Calculated properties

Calculations on Mg3Zn2CdTe6 (P31m) with GGA-PBEsol yield a computed E$_{gap}$ of 1.30 eV.

With r²SCAN, we obtain for a (11$\bar{2}$0) slab of Ca1 Cd2 P2 (P$\bar{3}$m1, No. 164) (8.5 Å thick film) a VBM depth below vacuum of 4.47 eV.

Calculations on chalcopyrite silver aluminum diselenide with GGA-PBE yield a V/N of 25.3 A^3/atom. In the lab, it shows a volume of 23.83 Å³/atom (diffraction).

With r²SCAN, we obtain for a (1 0 0) slab of Lu2 N4 O3 Si3 (P$\bar{4}$2$_{1}$m, No. 113) (11.4 Å thick film) a surface formation energy of 2.75 J/m2.

Calculations on YScAlN3 (P3m1) with GGA-PBE (remark: without LO-TO splitting) yield a highest optical phonon frequency at Γ of 648 1/cm.

With PBE+D3(BJ), we obtain for 2H-TaS2 (P63/mmc) a lattice parameter a of 3.301 Å, a cell length c of 12.02 Å, a mass density of 7.173 g/cm³, a mean nearest-neighbour distance of 2.468 Å and a mean spacing of neighbouring layers of 6.011 Å. Experimentally, it has a = 3.34 Å (2H) and a density of 6.86 g/cm³ (hexagonal).

With PET-OMat-S (machine-learned potential), we obtain for Al3 As1 Ga1 P3 (Amm2, No. 38) an energy of mixing ΔE$_{mix}$ (reference states: Ga$_{4}$P$_{3}$As and Al$_{4}$P$_{3}$As, both in space group Amm2) of -3.374 meV per atom.

With r²SCAN+D4, we obtain for a neutral N vacancy (site 6 of 6) in Al1 Ga2 N3 (Cm, No. 8) (36-site supercell, all Δμ = 0 relative to the elemental phases) (remark: doubtful: it includes the strain energy of another functional's geometry) a defect formation enthalpy ΔH$_{f}$ of 5.46 eV.

Calculations on C2 Cs1 P2 Rb1 Ti4 (I4mm, No. 107) with GGA-PBEsol yield a mass density of 3.544 g/cm³, a mean nearest-neighbour distance of 2.356 Å, a lattice parameter a of 5.717 Å, a cell length c of 14.21 Å, an average nearest-neighbor distance for rubidium atoms of 3.092 Å and an average nearest-neighbor distance for cesium atoms of 3.089 Å.

With PET-OMAD-S (machine-learned potential), we obtain for AuGa (Pnma) a V/N of 17.3 A^3/atom. In experiments on AuGa (Pnma), the volume is 17.14 Å³/atom (diffraction).

With RPBE, we obtain for a (0 0 1) slab of B20 manganese silicide (6.8 Å thick film) a DOS near E$_{F}$ (about ±0.2 eV) of 0.616 states/eV per atom, a spin polarization P close to the Fermi level of -17.91 % and a largest local spin magnetic moment μ$_{spin}$ of 2.923 μB.

Calculations on a neutral O vacancy (site 5 of 5) in As3 La1 O9 (C222$_{1}$, No. 20) (26-site supercell, all Δμ = 0 relative to the elemental phases) with SevenNet-l3i5+D3(BJ) (machine-learned potential) yield a defect formation enthalpy ΔH$_{f}$ of 1.19 eV.

Calculations on a (1 0 0) slab of La1 Mn1 Ru1 Si2 (I$\bar{4}$m2, No. 119) (4.1 Å thick film) with GGA-PBEsol yield a DOS near E$_{F}$ (about ±0.2 eV) of 0.919 states/eV per atom, a spin polarization P close to the Fermi level of -16.04 % and a largest local spin magnetic moment μ$_{spin}$ of 3.260 μB.

Calculations on Ti substituting for Sc in orthorhombic lanthanum scandium oxide (Pnma, No. 62) (25% Ti doping) with GGA-PBEsol yield a lattice parameter a of 5.719 Å, a cell length b of 7.978 Å, a cell length c of 5.628 Å, an average distance from the impurity site to the 6 nearest atoms of 2.032 Å and a lattice volume change on a per-atom basis of -1.746 %.

With r²SCAN, we obtain for Sn substituting for W (site 1 of 2) in ordered W$_{0.25}$Mo$_{0.75}$N (Cm, No. 8) (site fraction 1/4) a DOS near E$_{F}$ (about ±0.4 eV) of 0.353 states/eV per atom.

With r²SCAN, we obtain for Ge4 Nb1 Ti1 (Amm2, No. 38) a DOS near E$_{F}$ (about ±0.2 eV) of 0.525 states/eV per atom.

With GGA-PBE, we obtain for a (1 1 1) slab of simple cubic germanium (4.6 Å thick film) an electron work function of 3.52 eV. As measured, Ge (Fd-3m) has a work function of 4.8 eV (single crystal, (111) face, 300 K, cleaved surface, photoelectric).

Calculations on Cl substituting for S in Mo1 S1 Se1 (P$\bar{6}$m2, No. 187) (site fraction 1/8) with PBE+D3(BJ) yield a lattice parameter a of 3.220 Å, a cell length c of 12.40 Å, an average distance from the impurity site to the 3 nearest atoms of 2.531 Å and a lattice volume change on a per-atom basis of 0.648 %.

Calculations on In substituting for Pd in Ni1 Pd1 (R$\bar{3}$m, No. 166) (6.25% In doping) with LDA yield a DOS near E$_{F}$ (about ±0.4 eV) of 1.465 states/eV per atom, a spin polarization P close to the Fermi level of -54.89 % and a largest local spin magnetic moment μ$_{spin}$ of 0.746 μB.

Calculations on a neutral Ge vacancy in Ge1 Mg2 O6 Sn1 (R3, No. 146) (40-site supercell, all Δμ = 0 relative to the elemental phases) with LDA (remark: doubtful: it includes the strain energy of another functional's geometry) yield a defect formation enthalpy ΔH$_{f}$ of 11.78 eV.

Calculations on Sb substituting for Ti in titanium orthosilicate (F$\bar{4}$3m, No. 216) (site fraction 1/4) with GGA-PBEsol yield a net spin magnetization integrated over the cell of 0.999 μB and a largest local spin magnetic moment μ$_{spin}$ of 0.208 μB.

Calculations on a (010) surface slab of Hf1 O4 W1 (~10 Å thick ({110} of the parent tetragonal lattice)) with GGA-PBE yield a lattice parameter a of 3.062 Å, a cell length b of 6.820 Å, a mean nearest-neighbour distance of 1.998 Å and a thickness d from the bottommost to the topmost atom of 9.528 Å.

Calculations on Co1 La2 Mn1 Sn2 (P$\bar{4}$m2, No. 115) with GGA-PBE yield a V/N of 25.2 A^3/atom.

Calculations on a (0 0 1) slab of Ge2 La1 Ti1 (Cmcm, No. 63) (10.4 Å thick film) with r²SCAN yield a DOS near E$_{F}$ (about ±0.2 eV) of 0.913 states/eV per atom.

With LDA, we obtain for a (0 0 1) slab of Ag1 Cu1 Sn1 (I4/mmm, No. 139) (12.6 Å thick film) an electron work function of 4.67 eV.

Calculations on a (0 0 1) slab of anatase-type zirconium oxide (I4$_{1}$/amd, No. 141) (5.3 Å thick film) with PET-OMAD-S (machine-learned potential) yield a surface formation energy of 1.21 J/m2. Experiment gives ZrO2 (monoclinic, P21/c) a mean surface energy of 3.4 J/m² (surface enthalpy, anhydrous surface, averaged over facets, calorimetry on nanoparticles).

Calculations on a (1 1 0) slab of vanadium monoboride (Fm$\bar{3}$m, No. 225) (10.6 Å thick film) with LDA yield an electron work function of 4.53 eV.

Calculations on N substituting for O (4-fold site) in A-type lanthanum(III) oxide (site fraction 1/18) with GGA-PBE yield a lattice parameter a of 3.949 Å, a cell length c of 6.181 Å, an average distance from the impurity site to the 4 nearest atoms of 2.431 Å and a lattice volume change on a per-atom basis of 0.298 %.

With HSE06@PBE, we obtain for ordered Ga$_{0.75}$Al$_{0.25}$N (Cm, No. 8) a computed E$_{g}$ (direct) of 3.735 eV. In experiments on Ga0.75Al0.25N (alloy, P63mc), the band gap is 3.95 eV (film, 106 nm, 300 K, spectroscopic ellipsometry).

Calculations on a (0 1 0) slab of disilicon dinitride oxide (Cmc2$_{1}$, No. 36) (5.5 Å thick film) with GGA-PBEsol yield a VBM depth below vacuum of 6.42 eV.

Calculations on a (110) surface slab of indium(III) arsenide (about 9 Å thick, with phosphorus in place of the outermost arsenic) with LDA yield a CBM depth below vacuum of 4.48 eV.

With EAM (force field), we obtain for NiAl3 (C2/m) a V/N of 13.9 A^3/atom.